DFT (PBEsol) predicts that BaGa2As2 (space group P2_1/c) (at 1.5 GPa) has a volume of 24.4 Å³ per atom. In the lab, BaGa2As2 (P21/c) at ambient pressure shows a volume of 25.62 Å³/atom (200 K, diffraction). DFT (PBEsol) predicts that hcp hafnium has a volume of 21.5 Å³ per atom. In the lab, Hf (P63/mmc) shows a volume of 22.38 Å³/atom (diffraction). DFT (r2SCAN) predicts that delta-molybdenum mononitride (space group P6_3mc) (-3% strain applied along the [0001] axis) has a volume of 10.0 Å³ per atom. As measured, unstrained MoN (P63mc) has a volume of 10.01 Å³/atom (diffraction). PET-OMAD-S (machine-learned potential) predicts that Sc6AlB2Sb (space group P4/mmm) has a volume of 19.3 Å³ per atom.